Computed values

crystal; space group; case; method; remark; result; measured
Ga1 Na1 S2; P6̄m2, no. 187; -; PBE+D3(BJ); -; formation energy per atom -0.29 eV per atom; -
Cd1 Li2 Mn3 O8; R3̄m, no. 166; biaxial ε∥ = +3%, (112̄0) plane; GGA-PBE; -; magnetic moment 0.64 μB per atom; -
Ga3AsSb2; P3m1; on the lattice of In3AsSb2; r²SCAN; doubtful; density of states N(E) averaged over approximately EF ± 0.2 eV 0.046 states/eV per atom; -
ordered In₂S₁.₅Te₁.₅; C2/m, no. 12; at p = 3 GPa; LDA; -; density of states N(E) averaged over approximately EF ± 0.2 eV 0.198 states/eV per atom; -
Al1 Bi2 Fe1 O6; R3, no. 146; biaxial ε∥ = +2%, (0001) plane; HSE06; not the ground state; largest atomic spin magnetic moment 4.194 μB; -
Na6 O8 Si1 W1; P2, no. 3; biaxial ε∥ = -1%, (100) plane; r2SCAN0; -; calculated direct band gap 5.575 eV; -
Cl8 In1 Ta1; P2, no. 3; biaxially strained by +1.5% in the (010) plane, cell otherwise fixed; HSE06@PBE; -; calculated energy gap 4.19 eV; -
Cr3 O8 Sn1; C2/m, no. 12; -; MACE-MPA-0 (machine-learned potential); -; lowest ω_opt(Γ) (< 0 if imaginary) 116.9 cm-1; -
ordered Si₁.₅Ge₁.₅N₄; R3, no. 146; -; PET-MAD-S 1.6 (machine-learned potential); without LO-TO splitting; ω_max(Γ) 917 cm-1; -
SnS₂ (tin disulfide); Fd3̄m, no. 227; biaxial ε∥ = +1%, (001) plane; GGA-PBE; without LO-TO splitting; ω_max(Γ) 302 cm-1; unstrained SnS2 (P-3m1): highest zone-centre phonon = 339 cm⁻¹ (single crystal, room-temperature far-infrared reflectivity)
Y₂O₂Se (yttrium oxyselenide); P3̄m1, no. 164; -; GGA-PBE; -; calculated energy gap 2.16 eV; -
Sb2 W3 Zr3; R32, no. 155; -; GGA-PBEsol; -; "density 11.97 g cm⁻³; average nearest-neighbour interatomic distance 2.720 Å; a-axis length 7.463 Å; c-axis length 9.218 Å; mean bond length between the Zr site and its 14 nearest neighbours 3.081 Å"; -